Simulation summary

PBEsol predicts that tetragonal strontium zirconium indium nitride Sr$_{3}$Zr$_{3}$In$_{2}$N$_{2}$ (space group P$\bar{4}$m2, No. 115) has a volume of 21.8 Å³/atom. MACE-MPA-0 (machine-learned potential) predicts that orthorhombic titanium cobalt nickel silicide Ti$_{3}$Co$_{2}$Ni$_{2}$Si$_{5}$ (space group Pmm2, No. 25) (ε$_{biax}$ = +1% in the (001) plane) has a volume of 14.3 Å³/atom. SevenNet-l3i5 (machine-learned potential) predicts that rhombohedral lead zinc telluride PbZnTe$_{2}$ (space group R$\bar{3}$m, No. 166) has a volume of 29.4 Å³/atom. PBEsol predicts that hexagonal WN (space group P$\bar{6}$m2, No. 187) has a volume of 10.1 Å³/atom. As measured, it has a volume of 10.23 Å³/atom (diffraction). PBE gives tetragonal Ga$_{2}$AlPAs$_{2}$ (space group I$\bar{4}$m2, No. 119) (ε$_{biax}$ = +1% in the (001) plane) a volume of 22.9 Å³/atom. PBE gives alpha-quartz SiO$_{2}$ a volume of 13.0 Å³/atom. Experimentally, it has a volume of 12.62 Å³/atom (diffraction). PBEsol predicts that orthorhombic Mn-Co-Pt compound MnCoPt$_{2}$ (space group Pmmm, No. 47) has a volume of 13.3 Å³/atom. MACE-MPA-0+D3(BJ) (machine-learned potential) predicts that YPtBi (space group F-43m) (+0.8% uniaxial strain along [001]) has a volume of 24.6 Å³/atom.